compound & space group & method & Mn²⁺ photoluminescence (PL) energy [eV] \\
\hline
Cd$_{2}$MgSe$_{2}$S & Cmc2$_{1}$, #36 & a hybrid's calculation of manganese's light (HSE06 ΔSCF on r2SCAN+U's structure, scaled to measurement) & 2.167 \\